DFT results

tetragonal WBaO<sub>4</sub>, Zr incorporated on the W sublattice (Zr<sub>W</sub>), 1 of 8 replaced by r2SCANh => theoretical widest gap near the Fermi level 4.333 eV, theoretical gap between filled and empty levels 0.000 eV, net spin moment of the cell 2 μB, largest spin moment on one atom 0.457 μB
layered NbLiO<sub>2</sub>, Pt incorporated on the Li sublattice (Pt<sub>Li</sub>), 1 of 8 replaced by GGA-PBEsol => theoretical widest gap near the Fermi level 1.339 eV, theoretical gap between filled and empty levels 0.000 eV
Mg<sub>2</sub>SiO<sub>4</sub> [Cmc2<sub>1</sub>], Ga incorporated on the Mg sublattice (Ga<sub>Mg</sub>) (6-fold site), 1 of 12 replaced by HSE12 => theoretical widest gap near the Fermi level 4.254 eV, theoretical gap between filled and empty levels 1.556 eV, net spin moment of the cell 1 μB, largest spin moment on one atom 0.241 μB; vs measured: undoped Mg2SiO4 (forsterite, Pnma): band gap 8.7 eV (300 K, normal-incidence specular reflectance)
Pd<sub>2</sub>GeO<sub>6</sub>, N incorporated on the O sublattice (N<sub>O</sub>) (next to 2 Ge and 1 Pd) in a sheet, 1 of 30 replaced by HISS => theoretical widest gap near the Fermi level 4.107 eV, theoretical gap between filled and empty levels 4.107 eV, net spin moment of the cell 1 μB, largest spin moment on one atom 0.743 μB
Sn<sub>3</sub>GeS<sub>3</sub>Se<sub>5</sub> [Pm], In incorporated on the Sn sublattice (In<sub>Sn</sub>) (next to 2 S and 4 Se), 1 of 6 replaced by HSE06+D3(BJ) => theoretical widest gap near the Fermi level 0.843 eV, theoretical gap between filled and empty levels 0.000 eV
Ta<sub>2</sub>NaKO<sub>6</sub> [Amm2], neutral Na-on-K antisite defect (Na<sub>K</sub>), 40-atom supercell by LDA => theoretical widest gap near the Fermi level 2.216 eV, theoretical gap between filled and empty levels 2.216 eV
clinoenstatite-type MgGeO<sub>3</sub> by GW (G0W0 from PBEsol) => theoretical widest gap near the Fermi level 5.086 eV, theoretical gap between filled and empty levels 5.086 eV; vs measured: MgGeO3 (Pbca): optical gap 5.68 eV (polycrystal, 295 K, diffuse reflectance)
ZnS [P3m1], Ti substituting for Zn (site 3 of 8), 1 in 24 by PBE0 (remark: doubtful) => theoretical widest gap near the Fermi level 2.269 eV; vs measured: undoped ZnS (phase not stated): band gap 3.7 eV (298 K)
Hf2SnSSe5 [P3m1], Al substituting for Sn, 1 in 4 by rVV10 (remark: doubtful: the moment doesn't fit the electron count, so bands are partly filled on this k-mesh) => theoretical widest gap near the Fermi level 0.230 eV, theoretical gap between filled and empty levels 0.000 eV
Sn<sub>2</sub>CaS<sub>3</sub> [I4/mmm], Al incorporated on the Sn sublattice (Al<sub>Sn</sub>), 1 of 10 replaced by r2SCAN+SOC => theoretical widest gap near the Fermi level 0.256 eV, theoretical gap between filled and empty levels 0.000 eV
In<sub>2</sub>MnGeO<sub>6</sub> [R3], Sb incorporated on the Mn sublattice (Sb<sub>Mn</sub>), 1 of 4 replaced by HSE (remark: doubtful: the moment doesn't fit the electron count, so bands are partly filled on this k-mesh) => theoretical widest gap near the Fermi level 2.063 eV, theoretical gap between filled and empty levels 0.000 eV, net spin moment of the cell 15 μB, largest spin moment on one atom 4.575 μB
Zn<sub>3</sub>MgO<sub>4</sub> [Pmc2<sub>1</sub>], N incorporated on the O sublattice (N<sub>O</sub>) (site 1 of 4), doped with 12.5% nitrogen by BLYP (remark: doubtful: the moment doesn't fit the electron count, so bands are partly filled on this k-mesh) => theoretical widest gap near the Fermi level 0.706 eV, theoretical gap between filled and empty levels 0.000 eV; vs measured: Mg0.25Zn0.75O (alloy, wurtzite, P63mc): band gap 3.8 eV (film, 300 K, optical absorption)